Simulation summary

With PBE, we obtain for ordered Si0.5Ge0.5 (Pmma) (-1.5% biaxial strain in the (001) plane) a theoretical smallest direct gap of 0.633 eV.

With B3LYP, we obtain for B1 strontium oxide a theoretical smallest direct gap of 5.311 eV. In experiments on SrO (Fm-3m), the smallest direct gap is 5.79 eV (NaCl structure, 2 K, at X).

With HSE06@PBE, we obtain for sinoite (disilicon dinitride oxide) a theoretical smallest direct gap of 6.504 eV.

Calculations on ordered Mg0.5Cd0.5Se (P-4m2) with PBE0@PBE yield a theoretical smallest direct gap of 3.108 eV.

Calculations on PbFCl-type lanthanum fluorosulfide with PBEsol yield a theoretical smallest direct gap of 1.289 eV. Experiment gives it an optical gap of 3.0 eV (tetragonal, PbFCl type, diffuse reflectance).

With GW (G0W0@PBE), we obtain for cubic barium fluoride a theoretical smallest direct gap of 9.840 eV. In the lab, it shows a smallest direct gap of 11.0 eV (fluorite, single crystal, Γ15-Γ1 interband transition, above exciton peak, reflection spectra).

With PW91, we obtain for AlBN2 (P-4m2) (-1% biaxial strain in the (110) plane) a theoretical smallest direct gap of 3.018 eV.

With PBE0, we obtain for zinc-blende AlP (F-43m) (-1% biaxial strain in the (001) plane) a theoretical smallest direct gap of 4.985 eV. When unstrained AlP (zincblende, F-43m) is measured, the smallest direct gap is 3.62 eV (298 K).

Calculations on lithium selenide (Li2Se) (Fm-3m) (on the lattice of Li2S) with PBE0 yield a theoretical smallest direct gap of 5.946 eV.

Calculations on zinc-blende silicon carbide (+2% biaxial strain in the (110) plane) with HSE06@PBE yield a theoretical smallest direct gap of 5.443 eV. In experiments on unstrained SiC (3C, F-43m), the smallest direct gap is 6.0 eV (298 K).

With GW (G0W0@PBE), we obtain for rock-salt ZnO (Fm-3m) a theoretical smallest direct gap of 3.471 eV. In experiments on ZnO (wurtzite, P63mc), the band gap is 3.4 eV (300 K).

Calculations on lime (calcium oxide) (-1.5% uniaxial strain along [001]) with rSCAN yield a theoretical smallest direct gap of 4.563 eV. When unstrained CaO (NaCl type, Fm-3m) is measured, the smallest direct gap is 6.88 eV (single crystal, 2 K, direct gap at X point).

Calculations on HfNiGe (F-43m) with PBE0 yield a theoretical smallest direct gap of 2.356 eV.

With HSE06, we obtain for ordered In0.5Al0.5Sb (P-4m2) (-2.25% biaxial strain in the (001) plane, other dimensions held) a theoretical smallest direct gap of 1.610 eV.

Calculations on 2H-MoSSe (P63mc) (-1% biaxial strain in the (0001) plane) with HSE06@PBE yield a theoretical smallest direct gap of 2.170 eV.

With HSE06@PBE, we obtain for vacancy-ordered double perovskite cesium hexachlorostannate (Fm-3m) a theoretical smallest direct gap of 3.989 eV. Experiment gives Cs2SnCl6 (Fm-3m) an optical gap of 4.89 eV (powder, diffuse reflectance).